Crystal	Space group	System	measured	Method	Remark	Result
Ta1 V5	#189	-	-	RPA@r2SCAN	-	enthalpy of formation 0.28 eV/atom
Ge1 Se3 Zn1	#148	-	-	HSE06	-	calculated direct band gap 0.860 eV
O1 Sc2 Zn1	#166	-	-	HSE12	-	density of states within about 0.2 eV of the Fermi energy 0.388 states/eV per atom; mean Fermi speed 5.618 10⁵ m/s; G_VRH 74.28 GPa; Young's modulus (Voigt–Reuss–Hill average) 181.7 GPa; stiffness matrix element C11 212.3 GPa; stiffness matrix element C12 56.76 GPa
Ga1 Sb1 Se1	#8	at 2 GPa	-	rev-vdW-DF2	-	calculated band gap 0.85 eV
LaTlSe2	R-3m	-	-	GW (G0W0 from PBE)	-	calculated direct band gap 3.760 eV
Mg3YLu2Ir2Au	Amm2	-	-	PBEsol	-	enthalpy of formation -0.65 eV/atom
P1 Rb1 Tl1	#12	-	-	PET-MAD-S 1.6 (machine-learned potential)	-	volume 30.5 A^3/atom
Ti5 W1	#191	-	-	PBEsol	-	volume 16.1 A^3/atom
hexagonal-diamond Ge	P63/mmc	-	Ge (Fd-3m): volume = 22.63 Å³/atom (diffraction)	CHGNet 0.3.0 (machine-learned potential)	-	volume 23.9 A^3/atom
C₄H₅NO₃	#19	at 2 GPa	C4H5NO3 (P212121) at ambient pressure: volume = 9.41 Å³/atom (133 K, diffraction)	rVV10	-	volume 8.2 A^3/atom
Ag1 Mn2 Sn1 Te4	#121	on the lattice of Mn2AgSnSe4	-	PBEsol	-	net magnetization 0.00 Bohr magnetons per atom
Ni1 O4 W1	#13	+2% biaxial strain in the (010) plane	Ni1 O4 W1 (monoclinic wolframite, P2/c): a = 4.599, c = 4.907 Å (diffraction, on the paper's own axes)	r2SCAN	-	a-axis lattice constant 4.678 Å; b 5.563 Å; c-axis length 5.018 Å; theoretical density 7.797 g/cm³; nearest-neighbor distance averaged over all atoms 1.893 Å; distance from oxygen to the closest atom in its first coordination shell 1.816 Å
Cl8 Hg2 In2 Pd1	#12	-	-	rVV10	doubtful	electron effective mass 1.53 mₑ
Xe	Fm-3m	at 4 GPa	-	rev-vdW-DF2	-	electron effective mass 0.45 mₑ
Ni1 O1 Sr3	#221	-	-	PBEsol+DMFT	-	calculated band gap 0.00 eV
C1 Mo1 N5 Nb1 W4	#6	-	-	HSE06	-	density of states within about 0.4 eV of the Fermi energy 0.303 states/eV per atom
HfSnSe4	C2/m	on the lattice of HfSnS4	-	TM	doubtful	density of states within about 0.2 eV of the Fermi energy 0.207 states/eV per atom
TaIrCoZn	F-43m	-	-	PBEsol	-	density of states within about 0.2 eV of the Fermi energy 0.458 states/eV per atom; mean Fermi speed 3.208 10⁵ m/s; near-EF spin polarization 38.84 %; G_VRH 67.88 GPa; Young's modulus (Voigt–Reuss–Hill average) 186.4 GPa; stiffness matrix element C11 282.4 GPa
Al3 Co4 Ta1	#139	-	-	r2SCAN+rVV10	-	volume 12.1 A^3/atom
C5 Sn4	#12	-	-	SevenNet-l3i5 (machine-learned potential)	-	lowest zone-center optical phonon frequency (negative if imaginary) 80.63 cm-1
Cr1 Rh1	#166	-	-	RPA@PBEsol	not the ground state; doubtful: it includes the strain energy of another functional's geometry	enthalpy of formation 0.00 eV/atom
Ga1 Ni3	#139	-	-	r2SCAN	-	stiffness matrix element C13 192.5 GPa; stiffness matrix element C33 230.6 GPa; stiffness matrix element C44 129.2 GPa; νH 0.346; polycrystalline P-wave velocity 5.683 km/s; speed of sound (shear waves, polycrystal) 2.758 km/s
Co4 Ir3 Rh1	#99	at 6 GPa	-	r2SCAN	-	relative volume variation -2.127 %
Al5 As1 P4	#166	-	-	LAK	-	calculated band gap 0.00 eV
Cr1 Cs3 O8	#121	-	-	SevenNet-0+D3(BJ) (machine-learned potential)	-	G_VRH 8.47 GPa; Young's modulus (Voigt–Reuss–Hill average) 22.91 GPa; stiffness matrix element C11 43.74 GPa; stiffness matrix element C12 24.61 GPa; stiffness matrix element C13 16.46 GPa; stiffness matrix element C33 34.25 GPa
O2 Se1	#26	+0.75% biaxial strain in the (100) plane	unstrained O2 Se1 (P42/mbc): volume = 14.58 Å³/atom (139 K, diffraction)	rev-vdW-DF2	doubtful: it relaxed to a cell whose proportions differ from the given one's by over 8%	volume 14.4 A^3/atom
Cd4 S2 Se1 Te1	#156	-	-	Stillinger-Weber (force field)	-	stiffness matrix element C44 28.79 GPa; νH 0.260; polycrystalline P-wave velocity 4.156 km/s; speed of sound (shear waves, polycrystal) 2.367 km/s; θD from elastic constants 259.1 K
As1 Br1 Ca3 Cl2	#123	-	-	PET-MAD-S 1.6+D3(BJ) (machine-learned potential)	-	compression modulus 40 GPa
MoAlO2	R-3m	-	-	PET-MAD-S 1.6 (machine-learned potential)	-	volume 11.1 A^3/atom
C₂₂H₁₂N₂O₂S	#2	at 3 GPa	-	DSH	-	calculated band gap 1.72 eV
Ge2 Se1 Te1	#11	+1.12% shear strain between [100] and [010]	-	GW (G0W0 from PBE)	doubtful: the step to a band edge, which was taken from another method's bands, may not hold here	calculated band gap 0.39 eV
S3 Y2	#70	-	S3 Y2 (P21/m): refractive index = 2.61 (at 589 nm)	mBEEF	-	photon energy at which the absorption coefficient reaches 10 μm⁻¹ 3.327 eV; optical reflectance for 589 nm light 17.96 %; real refractive index (589 nm) 2.471; 589 nm extinction coefficient 0.000; real refractive index (193 nm) 2.373; 193 nm extinction coefficient 1.472